Task: estimate the r2SCAN meta-GGA result for arsenopyrite-type IrN2.
Answer: energy of formation 0.31 eV per atom

Task: estimate the r2SCAN meta-GGA result for D022 TaPd3 [I4/mmm].
Answer: energy of formation -0.48 eV per atom
Experiment gives it a formation enthalpy of -144.4 kJ/mol (direct synthesis calorimetry at 1473 K).

Task: estimate the r2SCAN meta-GGA result for Cs4Hg3ZnIn4Te12 [C2/c].
Answer: energy of formation -0.73 eV per atom

Task: estimate the r2SCAN+U result for MoO3 [I4/m].
Answer: energy of formation -1.84 eV per atom
Experiment gives MoO3 (Pnma) a formation enthalpy of -174 kcal/mol, or -1.89 eV/atom (298 K).

Q: What does r2SCAN meta-GGA give for NaBaAg [Cmcm]?
A: The energy of formation is -0.17 eV per atom.

Q: What does r2SCAN meta-GGA give for SmNiC2 [Amm2]?
A: The energy of formation is -0.41 eV per atom.

Q: What does r2SCAN+rVV10 give for Mg8Ru5Os3B32 [Pm]?
A: The energy of formation is -0.23 eV per atom.

Q: What does r2SCAN meta-GGA give for CoFe3Al8N12 [P3m1]?
A: The energy of formation is -1.09 eV per atom.